Computed values

rSCAN predicts that MoRuN2 (P3m1) (at 10 GPa) has a calculated band gap E_g of 0.0 eV. LDA predicts that cubic perovskite LaMnO₃ (at 6 GPa) has a calculated band gap E_g of 0.0 eV. Experiment gives LaMnO3 (Pnma) at ambient pressure a band gap of 1.1 eV (approximate value). HSE06 predicts that CdBeSSe (R3m) has a calculated band gap E_g of 2.1 eV. GW (G0W0@PBE) gives GeZr₂O₆ (C2) a calculated band gap E_g of 6.5 eV. HSEsol gives ordered Al₀.₇₅In₀.₂₅N (Pm-3m) a calculated band gap E_g of 3.2 eV. HSE06 gives Si a calculated band gap E_g of 1.2 eV. When Si (Fd-3m) is measured, the band gap is 1.11 eV (cubic). LDA gives MgGeO₃ (R3m) a calculated band gap E_g of 0.0 eV. Experimentally, MgGeO3 (Pbca) has an optical gap of 5.68 eV (polycrystal, 295 K, diffuse reflectance). HSE06@PBE gives GaAlN2 (P3m1) a calculated band gap E_g of 3.9 eV. r²SCAN gives BaCuSnO₄ (I4mm) (at 8 GPa) a calculated band gap E_g of 0.0 eV. PBE0@PBE gives Nb2O5 (Pmmn) a calculated band gap E_g of 4.8 eV. Measurements on Nb2O5 (phase not stated) find a band gap of 3.4 eV (n-type). PBE0@PBE predicts that wurtzite GaN (P63mc) (at 9 GPa) has a calculated band gap E_g of 4.0 eV. Experimentally, GaN (P63mc) at ambient pressure has a band gap of 3.4 eV (bulk). PBEsol predicts that LiBeSb (P6₃mc) has a calculated band gap E_g of 0.8 eV.